First-principles data

Task: estimate the DFT (LDA) result for BaBi2S4 (barium bismuth sulfide) (space group No. 63).
Answer: electron effective mass 0.25 m_e

Task: estimate the r2SCAN+rVV10 result for Ag2MoTe4 (space group I-42m) (remark: without LO-TO splitting).
Answer: highest zone-center phonon 261 cm-1

Task: estimate the SevenNet-0 (machine-learned potential) result for Na2PdF3Cl (space group Amm2).
Answer: volume 16 Å³/atom

Task: estimate the EAM (force field) result for TiCo2Al2 (space group R3m) (remark: doubtful: it relaxed to a cell whose proportions differ from the given one's by over 8%).
Answer: bulk modulus 108 GPa

Q: What does DFT-r2SCAN give for ZrNbPt12Sb2 (zirconium niobium platinum antimonide) (space group No. 139)?
A: The formation energy is -0.5 eV/atom.

Q: What does vdW-DF-cx give for Ti6Tl2O (titanium thallium oxide) (space group No. 225) (remark: doubtful: the gap is so narrow that the bands may be crossed or inverted)?
A: The calculated band gap is 0.1 eV.

Q: What does HSE06+D3(BJ) give for C2H6Cu (space group No. 14) (remark: doubtful: it includes the strain energy of another functional's geometry)?
A: The formation energy is 0.2 eV/atom.

Q: What does DFT-HSE06 give for V3GaO8 (vanadium gallium oxide) (space group No. 8) (spins alternating (010) planes)?
A: The largest spin moment on one atom is 0.995 μB.

Q: What does PBEsol+U give for Li2PbMnCl6 (lithium lead manganese chloride) (space group No. 2) (spins parallel)?
A: The largest spin moment on one atom is 4.445 μB.

Task: estimate the r2SCAN+rVV10 result for SnGe2S3 (space group No. 11) (on the lattice of SnGe2Se3).
Answer: calculated band gap 0.6 eV

Task: estimate the DFT (LDA) result for CrB-type YGe (space group Cmcm).
Answer: volume 21 Å³/atom

Q: What does HLE17 give for GaAl7P2As6 (space group No. 6)?
A: The electron effective mass is 0.19 m_e.

Q: What does vdW-DF-C09 give for C3IN (space group No. 11) (on the lattice of C3BrN) (remark: doubtful)?
A: The hole mass (harmonic mean over directions) is 0.920 m_e.

Task: estimate the DFT-PBEsol result for CaK2Se2 (calcium potassium selenide) (space group No. 164) (+0.8% biaxial strain in the (10-10) plane).
Answer: volume 31 Å³/atom

Q: What does DFT-PBEsol give for Sr2Ca4SeTe5 (space group No. 12) (+1% uniaxial strain along [010]) (remark: doubtful)?
A: The electron effective mass is 0.34 m_e.

Task: estimate the SOGGA result for anticotunnite dimagnesium silicide.
Answer: calculated band gap 0.0 eV
When Mg2Si (antifluorite, Fm-3m) is measured, the band gap is 0.77 eV (0 K, indirect).

Q: What does DFT-PBEsol give for ZrCu4Mg intermetallic (space group No. 216) (remark: without LO-TO splitting)?
A: The highest zone-center phonon is 314 cm-1.

Q: What does DFT-r2SCAN give for LiGe6 (lithium germanide) (space group No. 63)?
A: The volume is 22 Å³/atom.

Task: estimate the DFT-r2SCAN result for orthorhombic calcium zirconium oxide (+1.6% uniaxial strain along [010], other dimensions held).
Answer: onset of strong absorption (10 per μm) 4.888 eV, reflectance at 589 nm 12.78 %, refractive index at 589 nm 2.113, extinction coefficient at 589 nm 0.000, refractive index at 193 nm 2.501 and extinction coefficient at 193 nm 1.313
When unstrained CaZrO3 (orthorhombic perovskite, Pnma) is measured, the refractive index is 2.05 (at 589 nm, least principal value).

Q: What does DFT-r2SCAN give for NaGaW2O8 (sodium gallium tungsten oxide) (space group No. 164)?
A: The volume is 14 Å³/atom.

Q: What does SG4 give for La12Pb3Al intermetallic (space group No. 123) (remark: doubtful: it includes the strain energy of another functional's geometry)?
A: The formation energy is -0.4 eV/atom.

Task: estimate the DFT-PBEsol result for Sr4Ir4Ga2SiGe (space group I4mm) (+2.4% uniaxial strain along [100]).
Answer: density of states within about 0.4 eV of the Fermi level 0.476 states/eV per atom, energy relative to the unstrained cell 5.833 meV/atom and uniaxial stress, positive in tension 3.425 GPa

Task: estimate the DFT-r2SCAN result for Ta4Te5S3 (space group No. 8).
Answer: density of states within about 0.4 eV of the Fermi level 0.586 states/eV per atom

Task: estimate the DFT-PBEsol result for Pu2Pt2In intermetallic (space group No. 127) (remark: not the ground state).
Answer: magnetic moment 2.0 μB/atom

Q: What does BLYP give for Ca2MnSe3 (calcium manganese selenide) (space group No. 63) (spins ferromagnetic) (remark: doubtful: it includes the strain energy of another functional's geometry)?
A: The formation energy is -1.6 eV/atom.

Task: estimate the DFT-PBEsol result for RuNiAl (space group Cmcm).
Answer: density of states within about 0.2 eV of the Fermi level 0.907 states/eV per atom

Q: What does SevenNet-l3i5 (machine-learned potential) give for VSi2C3 (space group No. 36) (Cmc21 order with 56% unlike pairs)?
A: The energy relative to the Cmc21 order with 44% unlike pairs is 19.10 meV/atom.

Task: estimate the MACE-MPA-0 (machine-learned potential) result for Li3PrBi2 (space group P-3m1).
Answer: volume 24 Å³/atom
Experiment gives it a volume of 23.38 Å³/atom (200 K, diffraction).

Q: What does vdW-DF2 give for W2ZrS5Te (space group No. 156) (remark: doubtful: it includes the strain energy of another functional's geometry)?
A: The formation energy is -0.8 eV/atom.

Task: estimate the DFT-PBEsol result for Mn2Fe4CoNi5 intermetallic (space group No. 25) (+1% uniaxial strain along [010], other dimensions held).
Answer: mean distance to the nearest neighbour 2.429 Å, shortest distance from Co to its first shell of neighbours 2.396 Å and longest distance from Co to its first shell of neighbours 2.490 Å

Task: estimate the MACE-MPA-0 (machine-learned potential) result for tin(II) sulfide (SnS) (space group No. 194).
Answer: energy relative to the Imm2 structure 94.76 meV/atom

Q: What does DFT-HSE06 give for CaMnAlIn2 intermetallic (space group No. 123) (on the lattice of BaMnAlIn2) (remark: doubtful)?
A: The magnetic moment is 0.4 μB/atom.